Simulation summary

Formula	Space group	Case	Theory	Remark	Result	experiment
TaNb5N6	Cm	-	PET-MAD-S 1.6 (machine-learned potential)	-	Voigt–Reuss–Hill shear modulus 213.9 GPa; polycrystalline Young's modulus (Hill) 515.3 GPa; polycrystalline Poisson's ratio ν (Hill average) 0.205; longitudinal sound velocity v_l (polycrystalline) 7.890 km s⁻¹; isotropic aggregate V_S 4.808 km s⁻¹; Debye temperature derived from elastic moduli 712.9 K	-
1T-TiSe2	-	-	LDA	-	average volume per atom 19.7 A^3/atom	volume 21.60 Å³/atom (diffraction)
InGaAl2P4	Pm	uniaxial strain ε = +1.5% along [010]	r2SCAN	-	harmonic average of the effective mass of holes over crystal directions 0.384 m₀; energy relative to the unstrained structure 1.867 meV atom⁻¹; tension-positive uniaxial stress 1.861 GPa	-
YAlO3	R32	uniaxial strain ε = +2.4% along [1-100]	MACE-MPA-0 (machine-learned potential)	-	energy relative to the unstrained structure 4.416 meV atom⁻¹; tension-positive uniaxial stress 4.969 GPa	-
HfCo5NiGe6	Cmm2	uniaxial [100] strain of +2.25%, laterally clamped	PBEsol	-	net magnetic moment μ 0.04 μB/atom	-
TiVO4	Pmmm	-	PBEsol	doubtful: it includes the strain energy of another functional's geometry	formation energy -2.76 eV/atom	-
tetragonal BaTiO3	P4mm	-	PBE	-	average volume per atom 13.5 A^3/atom	volume 12.81 Å³/atom (298 K, diffraction)
Y2Sc3N5	C2/m	+2% equibiaxial strain in (100)	r2SCAN	-	energy relative to the unstrained structure 12.75 meV atom⁻¹; half-trace of the in-plane stress tensor (compression negative) 7.949 GPa	-
YNbO4	P-4m2	at p = 12 GPa	PBEsol	-	average volume per atom 10.6 A^3/atom	YNbO4 (C2/c) at ambient pressure: volume 12.22 Å³/atom (diffraction)
KCuH2O2	C2	-	PBE+D3(BJ)	-	CBM effective mass 0.87 m₀	-
In3ScO6	R3	with the lattice vectors of In3GaO6	optB86b-vdW	-	calculated smallest valence-to-conduction band gap at the same k-point 2.398 eV	-
Sn2SiC	Cm	-	MACE-MPA-0 (machine-learned potential)	-	average volume per atom 20.1 A^3/atom	-
PdSn4	Ccce	uniaxial strain ε = -0.5% along [001]	SevenNet-l3i5 (machine-learned potential)	-	average volume per atom 24.8 A^3/atom	unstrained PdSn4 (Ccce): volume 23.55 Å³/atom (diffraction)
VPBr	-	atomically thin sheet, +2% equibiaxial in-plane strain	LDA	doubtful: the smearing may have much effect on the result	maximum spin magnetic moment on a single atom 0.000 Bohr magnetons	-
CrMnO4	Cmmm	-	PET-OMat-S (machine-learned potential)	-	lowest zone-centre optic mode frequency (negative when imaginary) 82.77 cm⁻¹	-
chalcopyrite AgInSe2	I-42d	-	PBEsol	-	average volume per atom 27.3 A^3/atom	volume 27.27 Å³/atom (diffraction)
scacchite (MnCl2)	R-3m	-	rev-vdW-DF2	not the ground state	CBM effective mass 1.49 m₀	-
Si2N2O	Cmc21	-1% biaxial strain in the (010) plane	PBEsol	-	energy relative to the unstrained structure 2.408 meV atom⁻¹; half-trace of the in-plane stress tensor (compression negative) -3.202 GPa	-
FeNiB2	Pmc21	-	MACE-MPA-0 (machine-learned potential)	-	total-energy difference E − E(ordered Pmn21) 19.91 meV atom⁻¹	-
MgHgSeTe	R3m	uniaxial strain ε = -1.5% along [1-100]	MACE-MPA-0 (machine-learned potential)	-	lowest zone-centre optic mode frequency (negative when imaginary) 37.45 cm⁻¹	-
Ba3Cd2As4	C2/m	-1% equibiaxial strain in (100)	CHGNet 0.3.0+D3(BJ) (machine-learned potential)	-	average volume per atom 28.9 A^3/atom	unstrained Ba3Cd2As4 (C2/m): volume 29.56 Å³/atom (296 K, diffraction)
In3Ga5N4As4	P3m1	uniaxial strain ε = -0.75% along [1-100]	PBE	-	average volume per atom 19.1 A^3/atom	-
CaCu5-type LaCo5	P6/mmm	+2% (0001) biaxial strain, out-of-plane dimension fixed	PBEsol	doubtful	energy relative to the unstrained structure 10.64 meV atom⁻¹	-
Ga-I	-	uniaxial strain ε = -2.4% along [010]	PBEsol	-	lowest zone-centre optic mode frequency (negative when imaginary) 71.43 cm⁻¹	-
Mg3CdO4	Cm	at 6 GPa	PBEsol	-	length of lattice vector a 10.58 angstrom; unit-cell parameter b 3.518 angstrom; c-axis length 10.63 angstrom; crystallographic density D_x 4.415 g/cm^3; average nearest-neighbor distance ⟨d_NN⟩ 2.027 angstrom; minimum first-shell distance around Cd 2.116 angstrom	-
TiSnS4	Imma	uniaxial strain ε = -0.5% along [001]	LDA	-	average volume per atom 20.3 A^3/atom	-
half-Heusler TiCoSb	F-43m	at p = 2 GPa	rev-vdW-DF2	-	average volume per atom 16.9 A^3/atom	-
ZnCdGaIn3O8	R3m	-	PBEsol	-	C33 232.8 GPa; C44 48.90 GPa; polycrystalline Poisson's ratio ν (Hill average) 0.340; longitudinal sound velocity v_l (polycrystalline) 5.719 km s⁻¹; isotropic aggregate V_S 2.816 km s⁻¹; Debye temperature derived from elastic moduli 403.6 K	-
fcc Hf	-	-	r2SCAN	-	compression modulus 105 GPa	Hf (hcp, P63/mmc): bulk modulus 109 GPa
MnCuCd2	P4/mmm	-	PBEsol	-	average volume per atom 15.9 A^3/atom	-
SnO2	P42/mnm	on the lattice of TiO2	LDA	-	lowest zone-centre optic mode frequency (negative when imaginary) -188.7 cm⁻¹; ε_∞ (isotropic average) 3.752; polarization-averaged long-wavelength refractive index 1.937; birefringence Δn (n_e − n_o) 0.049	unstrained SnO2 (cassiterite (rutile), P42/mnm): size of the birefringence 0.097 (at 589 nm); unstrained SnO2 (rutile, P42/mnm): electronic permittivity 3.92 (low temperature), refractive index 1.9968 (tetragonal)
Al8As7Sb	Pmm2	-	PBEsol	-	length of lattice vector a 4.064 angstrom; unit-cell parameter b 8.132 angstrom; c-axis length 11.46 angstrom; crystallographic density D_x 3.780 g/cm^3; average nearest-neighbor distance ⟨d_NN⟩ 2.470 angstrom	-